Ca₂N₂Br (space group C2/c), (010)-plane biaxial strain: +0.5%; v2-sregTM; calculated energy band gap: 0.00 eV
Al₂NiRu₄W (space group R3̄m), (101̄0) in-plane biaxial strain of +2.4%, no out-of-plane cell relaxation; HSEsol; calculated energy band gap: 0.00 eV
TiZrHf₄N₄O₆ (space group Cm), at 6 gigapascals; DFT-PBEsol; calculated energy band gap: 2.23 eV
Bi2Sb4SeTe8 (space group P3m1), +2.25% shear strain between [1-100] and [11-20]; rev-vdW-DF2 (remark: doubtful: the gap is so narrow that the bands may be crossed or inverted); calculated energy band gap: 0.07 eV
HfSrSe₃ (space group Cmcm); DFT-HSE06; calculated energy band gap: 1.13 eV
Ga3P2As (space group Immm), on the lattice of In3P2As; DFT-HSE06; calculated energy band gap: 0.00 eV
Ag2GeS3 (space group Cmc21), +0.8% biaxial strain in the (100) plane; evGW0@r2SCAN; calculated energy band gap: 1.74 eV; vs measured: unstrained Ag2GeS3 (Cmc21): band gap 2.04 eV (powder, UV-vis diffuse reflectance)
C₂₆H₁₀N₄ (space group P1̄), at 8 gigapascals; r2SCAN50 (remark: doubtful: the k-mesh, or the interpolation on it, may be too coarse); calculated energy band gap: 2.14 eV
Cd4MnPd5 (space group P4/mmm), spins alternating (001) planes; DFT-PBEsol; calculated energy band gap: 0.00 eV
Y6UO12 (space group R-3); DFT-HSE06; calculated energy band gap: 3.78 eV
Rb₂I₃BrF₂ (space group I4mm); DFT-HSE06; calculated energy band gap: 2.25 eV
MgZrZn (space group P4/nmm), +3% shear strain between [100] and [001]; BLYP; calculated energy band gap: 0.00 eV
Ge₂SnTe₄ (space group C2/m), (001)-plane biaxial strain: -0.8%; MS-B86bl; calculated energy band gap: 0.00 eV
NiPd₂PtGe₄ (space group Pm); SOGGA11; calculated energy band gap: 0.00 eV
CdSn₂O₂I₂ (space group C2/m); rVV10; calculated energy band gap: 1.67 eV
Ga₄InP₂As₃ (space group Imm2); DFT-HSE06; calculated energy band gap: 1.43 eV